compound & space group & case & method & V/N [Å³/atom] & observed \\
\hline
CoCuIn & P3m1, No. 156 & - & PBE & 15.5 & - \\
Ta$_{3}$Nb$_{3}$Sb$_{2}$ & R-3, No. 148 & 2 + 2 superlattice & PBE & 18.5 & - \\
AlGaP$_{2}$ & P-4m2, No. 115 & 3 + 3 superlattice & PBEsol+D3(BJ) & 20.1 & - \\
PbSnSeTe & P4/mmm & - & LDA & 29.4 & - \\
Hg4TeSSe2 & No. 156 & m/n superlattice, m = 2, n = 2 & Stillinger-Weber (force field) & 28.6 & - \\
NbMoS$_{4}$ & Cm, No. 8 & - & r2SCAN+D3(BJ) & 18.5 & - \\
SnGeSe$_{4}$ & P-3m1, No. 164 & 1 + 1 superlattice & PBE+D3(BJ) & 23.8 & - \\
MnCdSn$_{2}$N$_{2}$P$_{2}$ & P3m1, No. 156 & 2 + 2 superlattice & PET-OMat-S (machine-learned potential) & 19.4 & - \\
MnNi$_{3}$Al$_{2}$Zn$_{2}$ & P4mm, No. 99 & 2 + 2 superlattice & PBEsol & 11.9 & - \\
MoWGe$_{2}$Si$_{2}$ & Amm2, No. 38 & 1 + 1 superlattice & MACE-MPA-0 (machine-learned potential) & 14.5 & - \\
ScYInGaN4 & R3m & 1 + 1 superlattice & PBEsol & 11.8 & - \\
cubic strontium titanate & - & - & PBE & 12.2 & volume 11.91 Å³/atom (diffraction) \\